At the MACE-MPA-0 (machine-learned potential) level, V3Ag2 (#69) (remark: doubtful: it relaxed to a cell whose proportions differ from the given one's by over 8%) shows a volume of 15.4 Å³/atom. According to LDA+SOC, a sheet of TaSe2 (R-3m) (2 layers) has a computed band gap of 0.00 eV. In experiments on bulk TaSe2 (P63/mmc), the band gap is 0 eV (a metal, no gap). At the rVV10 level, As14Au2Te19 (#1) (close pair) (remark: doubtful: the cells may differ in a second way, such as a distortion that only some of them made, so their differences needn't come from the stated change) shows an interaction energy of the pair (negative for attraction) of -0.236 eV. At the SOGGA level, Cs2TlCl5 (I4mm) (remark: doubtful: it includes the strain energy of another functional's geometry) shows an energy of formation of -1.40 eV/atom. According to rVV10, a freestanding sheet of FeTa2S6 (#12) (2 layers) has a work function of 5.69 eV. According to GGA-PBEsol, a (100) film of Ta7Mo (about 9 Å thick ({110} on the underlying cubic axes), with Cr for the outermost Mo) has a computed band gap of 0.00 eV. According to r2SCAN meta-GGA, AgZnGa (#156) has a volume of 16.3 Å³/atom. At the PET-OMat-S (machine-learned potential) level, the (100) surface of Ca6ZnAl (I4/mmm) (10.5 Å film) shows a surface energy of 0.46 J/m2. At the r²SCAN+D3(BJ)-ATM level, Sr3CaS4 (#123) shows a volume of 26.2 Å³/atom. According to GGA-PBEsol, the (101) surface of V5Mo4Rh (#123) (11.9 Å film) has a work function of 3.79 eV. At the HLE17 level, the (100) surface of SrHfIr2Al (#119) (8.5 Å film) shows a work function of 3.88 eV. According to LDA+SOC, Pb4SnSe5 (#166) has a computed widest gap near the Fermi level of 0.213 eV and a computed gap between filled and empty levels of 0.213 eV. According to HSE06 hybrid DFT, LaSbO4 (#15) has a computed band gap of 4.19 eV. According to GGA-PBEsol, Ra2ZnBi2 (#72) has an elastic Debye temperature of 133.5 K. At the rMS-RPBEl level, Mo substituting for Mn in MnAu4Ag (P4/mmm) (1 in 4) (remark: not the ground state) shows a density of states within about 0.4 eV of the Fermi level of 0.477 states/eV per atom, a spin polarisation near the Fermi level of -1.80 %, a net spin moment of the cell of 13.76 μB and a largest spin moment on one atom of 4.207 μB. According to HISS, the (10-10) surface of GdPt2In (#194) (11.8 Å film) has a net moment of 1.81 μB/atom.